| Formula | Symmetry | expt. | Method | Remark | Heat of formation [eV per atom] |
|---|---|---|---|---|---|
| Co₂Fe₅Mn | Pmmm, No. 47 | - | MACE-MPA-0 (machine-learned potential) | - | 0.00 |
| GePt₄Te₅ | R3̄m, No. 166 | - | PET-OMat-S (machine-learned potential) | - | -0.16 |
| As₃Ir₄MnY₂ | P4̄m2, No. 115 | - | SevenNet-l3i5 (machine-learned potential) | not the ground state; doubtful: it relaxed to a cell whose proportions differ from the given one's by over 8% | -0.71 |
| Mg₂MnO₆W | P2₁/c, No. 14 | - | r²SCAN | doubtful: it includes the strain energy of another functional's geometry | -2.54 |
| HfPd₃ | Pm3̄m, No. 221 | HfPd3 (P63/mmc): formation enthalpy -354 kJ/mol (powder, direct synthesis calorimetry) | LAK | - | -0.73 |
| FeHfPb | Pnma, No. 62 | - | PET-OMat-S (machine-learned potential) | - | 0.15 |
| HfZrFe4 | P-3m1 | - | GGA-PBEsol | - | -0.33 |
| Cl₆GaRb₂Tl | P4/mmm, No. 123 | - | PET-OMat-S (machine-learned potential) | - | -1.47 |
| Cu₂S₄SnZn | P4̄2c, No. 112 | Cu2S4SnZn (I-4): formation enthalpy -468 kJ/mol (at 298 K, by reaction calorimetry from simple sulphides) | r²SCAN | - | -0.58 |
| Pt₅RhRu₄ | P4/mmm, No. 123 | - | MACE-MPA-0 (machine-learned potential) | - | 0.05 |
| SeW₂ | C2/m, No. 12 | - | OFR2 | doubtful: it includes the strain energy of another functional's geometry | 0.09 |
| In₅Ta₄Zn | P4/mmm, No. 123 | - | MACE-MPA-0 (machine-learned potential) | - | 0.24 |
| Al₂IrRh₃W₂ | Cmmm, No. 65 | - | HSE | doubtful: it includes the strain energy of another functional's geometry | -0.77 |
| CdNi₂ | Pnma, No. 62 | - | r²SCAN | - | 0.16 |
| BaHf₂O₆Sn | Pmm2, No. 25 | - | GGA-PBEsol | - | -3.06 |
| AsCl₃Hg₃ | Pm, No. 6 | - | HSE | - | -0.52 |
| C₆Si₂TiV₃ | P3m1, No. 156 | - | r²SCAN | - | -0.11 |
| CeNiPb | P63/mmc | - | PET-OMat-S (machine-learned potential) | - | -0.32 |
| CeMgP₂Pt₂ | P3̄m1, No. 164 | - | N12 | doubtful: it relaxed to a cell whose proportions differ from the given one's by over 8% | -1.01 |
| HgMg4Se2Te3 | R3m | - | GGA-PBEsol | - | -0.80 |
| Al4AsSb3 | R3m | - | BLYP | - | -0.49 |
| AgCd₄Cu | C2/m, No. 12 | - | HSE | doubtful: it includes the strain energy of another functional's geometry | -0.02 |
| CoLaSn₆ | P4/mmm, No. 123 | - | GGA-PBEsol | - | -0.17 |
| AlCNi₂Ru | P4/mmm, No. 123 | - | MS1 | doubtful: it includes the strain energy of another functional's geometry | -0.14 |